ZrAuGaSn (P-1) / LDA / calculated energy band gap 0.00 eV
TlCu2InCl6 (R-3), at 4 GPa / r2SCAN (remark: without LO-TO splitting) / highest Γ-point phonon frequency 313 cm⁻¹
ilmenite-type SnZnO3, +3% (0001) biaxial strain, out-of-plane dimension fixed / DD-r²SCANH / calculated E_g^dir 3.941 eV; vs measured: unstrained SnZnO3 (R-3): band gap 3.7 eV (powder, optical absorption)
SnGe (P3m1) / GFN1-xTB (tight binding) / minimum optical phonon frequency ω_min at the Γ point (imaginary modes negative) 28.44 cm⁻¹
Ti2Lu2O7 (C2/m) / TASK (remark: doubtful) / electron effective mass m* 2.78 m_e
AlGa2B2N5 (Cm) / PBEsol / v_t (polycrystal) 5.364 km s⁻¹ / θ_D^el 858.9 K
In2Au2MgSr (P-3m1) / HSEsol+SOC / V/N 23.5 Å3/atom
rhombohedral perovskite CuLaO3, -1.5% biaxial strain parallel to (10-10) / HSE06 (remark: doubtful) / calculated E_g^dir 0.488 eV
La3SbAs2 (Immm) / HSE06 / density of states N(E) averaged over approximately E_F ± 0.4 eV 0.079 states/eV per atom
Pb2MgSSe2 (Imm2), +1.5% uniaxial strain along [100] / PBEsol / ΔE vs. the undeformed cell 1.229 meV per atom / uniaxial normal stress (compression negative) 1.057 GPa
CdBaF4 (Cmc2_1) / PET-MAD-S 1.6 (machine-learned potential) (remark: without LO-TO splitting) / highest Γ-point phonon frequency 435 cm⁻¹
In3Al3Ni2Co4 (I4/mmm) / r2SCAN / density 8.040 g/cm³ / average nearest-neighbour interatomic distance 2.574 Å / a 4.254 Å / c lattice constant 17.77 Å / average distance between Al and its 8 nearest neighbours 2.592 Å / average distance between In and its 8 nearest neighbours 2.592 Å